Computed values

## RbAl3P6O20 (space group C222_1, No. 20)
r²SCAN, at 300 K with vibrations results
mean atomic volume at T = 300 K (r²SCAN, lattice vibrations included): 12.92 Å^3/atom
experiment: volume 12.64 Å³/atom (diffraction)

## zinc titanium nitride (space group Pmc2_1, No. 26), temperature: 300
Boltzmann equation in r²SCAN results
κl,avg at T = 300 K (r²SCAN): 29.9 W/m-K

## Na4Cd3ZnF12 (space group R3)
r2SCAN meta-GGA results
magnetization M: 0.00 μB per atom

## sodium trifluoroberyllate (space group P2_1, No. 4)
r2SCAN meta-GGA results
cell volume per atom: 11.8 Å^3/atom

## scandium tungsten carbide (ScW2C) (space group I4/mmm, No. 139)
r²SCANh results
theoretical density: 12.02 g/cc

## Zr-Ni-Al compound ZrNiAl (space group P-62m, No. 189)
r2SCAN meta-GGA results
theoretical density: 6.18 g/cc
ΔE vs. competing phases: -60 meV per atom
cohesive energy Ec: 5.32 eV/atom
D(EF): 0.34 per eV per atom

## strontium cadmium silicide (SrCd2Si2) (space group I4/mmm, No. 139)
r2SCAN meta-GGA results
theoretical density: 5.43 g/cc
ΔE vs. competing phases: 32 meV per atom
cohesive energy Ec: 2.91 eV/atom
D(EF): 0.17 per eV per atom

## thallium indium selenide (space group R3m, No. 160)
r²SCAN+rVV10 results
ΔE vs. competing phases: 17 meV per atom

## Pb4GeS5 (space group P1, No. 1)
a calculation of effective masses (r²SCAN on HSE06's structure, without spin-orbit coupling) results
mh* along the lightest direction: 0.62 m_e
mh* along the heaviest direction: 0.77 m_e
splitting between the top two valence bands at the VBM: 0.81 eV
smallest vertical gap to the next band up among states near the conduction band edge: 0.70 eV
minimum splitting between the top two valence bands near the VBM: 0.28 eV
maximum electron or hole effective mass over all directions (r2SCAN): 0.77 m_e

## zinc vanadium nitride (Zn2VN3) (space group Cmc2_1, No. 36)
r2SCAN meta-GGA results
theoretical density: 5.40 g/cc
ΔE vs. competing phases: -125 meV per atom
cohesive energy Ec: 4.26 eV/atom

## lithium germanide (LiGe) (space group I4_1/amd, No. 141)
r2SCAN meta-GGA results
frequency of the highest optical mode at q = 0 neglecting LO–TO splitting: 380 cm^-1
wavenumber of the softest optical phonon: 61 cm^-1
RMS phonon frequency: 235 cm^-1

## calcium lead fluoride (Ca2Pb7F18) (space group P4_2/mnm, No. 136)
GGA-PBEsol results
cell volume per atom: 16.2 Å^3/atom

## Hf3Ir3Ge2Si (space group P-62m)
GGA-PBEsol results
theoretical density: 14.97 g/cc
D(EF): 0.66 per eV per atom

## SrZnGeSe4 (space group I222, No. 23)
r2SCAN meta-GGA results
theoretical density: 4.75 g/cc
ΔE vs. competing phases: 5 meV per atom
cohesive energy Ec: 3.53 eV/atom

## KTa2S4 (space group P2/m)
r²SCAN+rVV10 results
magnetization M: 0.00 μB per atom

## RbTl2BS3 (space group P2_1/m, No. 11)
r2SCAN meta-GGA results
optical dielectric constant calculated with r2SCAN: 5.85

## calcium gold phosphide (CaAu3P2) (space group P6_3/mmc, No. 194), wavelength: 633, thickness: 10
GGA-PBEsol results
smallest eigenvalue of the plasma frequency tensor: 0.43 eV
spectral width of the transparent region above the lowest plasmon frequency: 0.00 eV
reflectance R at λ = 633 nm: 33 %
−Re(ε)/Im(ε) at a wavelength of 633 nm: 0.00
color coordinate L*: 69
a* (redness/greenness): -4

## Na4HgAs2 (space group R-3m)
r²SCAN+rVV10 results
magnetization M: 0.00 μB per atom

## lithium tellurite (space group C2/c, No. 15)
r²SCAN+rVV10 results
electron effective mass m*: 2.09 m_e

## bismuth orthoniobate (space group C2/c, No. 15)
r2SCAN meta-GGA results
shear modulus: 65.4 GPa
Young's modulus (Y): 164 GPa

## Li2Zn3Si (space group P63/mmc)
GGA-PBE results
cell volume per atom: 15.6 Å^3/atom

## barium platinum germanide (BaPt2Ge2) (space group P4/nmm, No. 129)
r²SCAN+rVV10 results
cell volume per atom: 20.6 Å^3/atom

## Li-Ba-Bi compound LiBaBi (space group P-6m2, No. 187)
r²SCAN+rVV10 results
cell volume per atom: 33.2 Å^3/atom

## TiNiSi-type TiPtGe
r2SCAN meta-GGA results
theoretical density: 11.22 g/cc
ΔE vs. competing phases: 131 meV per atom
cohesive energy Ec: 5.59 eV/atom
D(EF): 0.12 per eV per atom